DFT results

PBEsol gives La4Ti3O12 in R-3 a lattice constant a of 5.532 Å, a lattice constant c of 25.94 Å, a density of 6.458 g/cm³ and a mean distance to the nearest neighbour of 2.015 Å. As measured, it has a = 5.551, c = 26.178 Å (12R).
PBE predicts that MnPbBi in Fddd has a lattice constant a of 5.747 Å, a lattice constant b of 10.03 Å and a lattice constant c of 20.28 Å.
PBE gives Al4Co4Ga4Zr in I4/mmm a lattice constant a of 8.394 Å and a lattice constant c of 5.135 Å.
PBE predicts that GeSi3 in P-4m2 has a lattice constant a of 3.919 Å, a lattice constant c of 5.541 Å, a density of 3.062 g/cm³ and a mean distance to the nearest neighbour of 2.390 Å.
PBEsol gives CdZnTe2 in R3m (-1.5% biaxial strain in the (0001) plane) a lattice constant a of 4.354 Å, a lattice constant c of 22.04 Å, a density of 5.960 g/cm³, a mean distance to the nearest neighbour of 2.658 Å, a shortest distance from Zn to its first shell of neighbours of 2.617 Å and a longest distance from Zn to its first shell of neighbours of 2.648 Å.
PBEsol predicts that MnFeTi2O6 in R3 (at 4.5 GPa) has a lattice constant a of 4.996 Å, a lattice constant c of 13.72 Å, a density of 5.081 g/cm³, a mean distance to the nearest neighbour of 1.913 Å, a shortest distance from Fe to its first shell of neighbours of 2.002 Å and a longest distance from Fe to its first shell of neighbours of 2.111 Å.
PBEsol gives CdPb3Te4 in Pm-3m a lattice constant a of 6.340 Å, a density of 8.110 g/cm³, a mean distance to the nearest neighbour of 3.170 Å, a shortest distance from Cd to its first shell of neighbours of 3.170 Å and a longest distance from Cd to its first shell of neighbours of 3.170 Å.
PBE gives AlGd2NiO6 in P4/mmm (pressure: 4.5 GPa) a lattice constant a of 3.738 Å, a lattice constant c of 7.403 Å, a density of 7.966 g/cm³, a mean distance to the nearest neighbour of 2.010 Å and a mean distance from the Gd site to its 12 nearest neighbours of 2.635 Å.
r2SCAN predicts that LaLuSc2O6 in P-3m1 (+0.5% biaxial strain in the (0001) plane) has a lattice constant a of 3.658 Å, a lattice constant c of 12.26 Å, a density of 5.842 g/cm³, a mean distance to the nearest neighbour of 2.114 Å, a shortest distance from Sc to its first shell of neighbours of 2.024 Å and a longest distance from Sc to its first shell of neighbours of 2.112 Å.
LDA predicts that CaO9Ru3Sr2 in Cmmm has a lattice constant a of 5.441 Å, a lattice constant b of 16.30 Å, a lattice constant c of 3.885 Å, a density of 6.388 g/cm³ and a mean distance to the nearest neighbour of 2.071 Å.
PBEsol predicts that Ba3O9Ru2Zr in P63/mmc ((0001)-plane biaxial strain: -1.2%) has a lattice constant a of 5.690 Å, a lattice constant c of 14.37 Å, a density of 7.003 g/cm³, a mean distance to the nearest neighbour of 2.157 Å, a shortest distance from O to its first shell of neighbours of 1.973 Å and a longest distance from O to its first shell of neighbours of 2.067 Å. When unstrained Ba3O9Ru2Zr (P63/mmc) is measured, a = 5.783, c = 14.251 Å (diffraction).
PBE+U gives CrF6Tl3 in Fm-3m a lattice constant a of 9.182 Å. As measured, it has a = 8.98 Å (cubic high-temperature form).
PBEsol predicts that Ag4PdNiSn2 in Pm (+3% biaxial strain in the (001) plane) has a lattice constant a of 5.003 Å, a lattice constant b of 4.752 Å, a lattice constant c of 5.733 Å, a density of 10.16 g/cm³, a mean distance to the nearest neighbour of 2.810 Å and a shortest distance from Sn to its first shell of neighbours of 2.780 Å.
PBEsol predicts that Ni7PdSi8 in Cm ((001)-plane biaxial strain: -3%) has a lattice constant a of 10.05 Å, a lattice constant b of 6.505 Å, a lattice constant c of 7.668 Å, a density of 6.492 g/cm³, a mean distance to the nearest neighbour of 2.264 Å and a shortest distance from Ni to its first shell of neighbours of 2.231 Å.
PBE predicts that PbTiO2S in Amm2 (at 12 GPa) has a lattice constant a of 4.725 Å, a lattice constant b of 5.533 Å, a lattice constant c of 5.564 Å, a density of 7.287 g/cm³, a mean distance to the nearest neighbour of 2.104 Å and a shortest distance from Ti to its first shell of neighbours of 1.806 Å.
PBE predicts that NaCl-type BaO has a lattice constant a of 5.572 Å, a density of 5.886 g/cm³, a mean distance to the nearest neighbour of 2.786 Å and a shortest distance from Ba to another atom of 2.786 Å. Experimentally, BaO (Fm-3m) has a = 5.539 Å and a density of 5.992 g/cm³.
PBEsol predicts that FeLi3N2 in Ibam (+2.4% [010] uniaxial strain) has a lattice constant a of 4.745 Å, a lattice constant b of 9.624 Å, a lattice constant c of 4.605 Å, a density of 3.306 g/cm³, a mean distance to the nearest neighbour of 1.984 Å and a shortest distance from N to its first shell of neighbours of 1.894 Å. When FeLi3N2 (Ibam) is measured, a = 4.872, b = 9.677, c = 4.792 Å (powder, X-ray diffraction, on the paper's own axes).
PBE predicts that FeNaO2 in C2/m ((100)-plane biaxial strain: +1.6%) has a lattice constant a of 5.334 Å, a lattice constant b of 3.073 Å, a lattice constant c of 5.757 Å, a density of 4.132 g/cm³, a mean distance to the nearest neighbour of 2.152 Å and a shortest distance from Na to its first shell of neighbours of 2.401 Å. When unstrained FeNaO2 (phase not stated) is measured, the density is 4.05 g/cm³.
PBE gives SiO2 in P6322 (-1.5% biaxial strain in the (11-20) plane) (remark: doubtful: the cell may not be fully relaxed) a lattice constant a of 5.047 Å, a density of 2.109 g/cm³, a mean distance to the nearest neighbour of 1.613 Å, a shortest distance from Si to its first shell of neighbours of 1.604 Å, a longest distance from Si to its first shell of neighbours of 1.624 Å and a strain normal to the (11-20) plane of 0.291 %. As measured, unstrained SiO2 (amorphous, fused quartz fiber) has a density of 2.2 g/cm³. As measured, unstrained SiO2 (β-tridymite (intermediate), P6322) has a = 5.01 Å.
r2SCAN predicts that AlInO4Zn in Imma (-3% [010] uniaxial strain) has a lattice constant a of 5.918 Å, a lattice constant b of 5.937 Å, a lattice constant c of 8.700 Å, a density of 5.893 g/cm³, a mean distance to the nearest neighbour of 1.967 Å and a shortest distance from O to its first shell of neighbours of 1.912 Å.
PBE predicts that Ni3BSi in I4/mcm has a lattice constant a of 5.224 Å and a lattice constant c of 7.829 Å.
PBEsol predicts that alpha-Ga2O3 in R-3c (-1.5% biaxial strain in the (0001) plane) has a lattice constant a of 4.930 Å, a lattice constant c of 13.62 Å, a density of 6.516 g/cm³, a mean distance to the nearest neighbour of 1.918 Å, a shortest distance from Ga to its first shell of neighbours of 1.918 Å and a longest distance from Ga to its first shell of neighbours of 2.066 Å. In the lab, unstrained Ga2O3 (α (corundum type), R-3c) shows a = 4.979, c = 13.429 Å (297 K, X-ray diffraction). In the lab, unstrained Ga2O3 (α, R-3c) shows a density of 6.4 g/cm³.
r2SCAN predicts that KLiNb2O6 in R3m has a lattice constant a of 5.759 Å, a density of 3.500 g/cm³, a mean distance to the nearest neighbour of 1.926 Å, a shortest distance from O to its first shell of neighbours of 1.797 Å and a longest distance from O to its first shell of neighbours of 1.825 Å.
PBEsol gives rock-salt SbY in Fm-3m a lattice constant a of 6.118 Å, a density of 6.110 g/cm³ and a mean distance to the nearest neighbour of 3.059 Å. Measurements on it find a = 6.165 Å (single crystal, 293 K, single-crystal X-ray diffraction) and a density of 5.97 g/cm³ (cubic).